- KTaO3 in Cmmm: DFT-HSE06 theoretical smallest direct gap 4.327 eV, hole mass (harmonic mean over directions) 2.038 m_e; vs measured: KTaO3 (Pm-3m): smallest direct gap 4.35 eV (single crystal, spectroscopic ellipsometry)
- tungstic oxide in #113: DFT (LDA) theoretical smallest direct gap 0.934 eV; vs measured: WO3 (P21/c): smallest direct gap 3.5 eV (direct optical gap, photoelectrochemical)
- Ga3O12Sc3W in #146: GW (G0W0 from r2SCAN) theoretical smallest direct gap 5.250 eV
- PbTl2MoWO8 in R3m: r2SCAN50 theoretical smallest direct gap 7.423 eV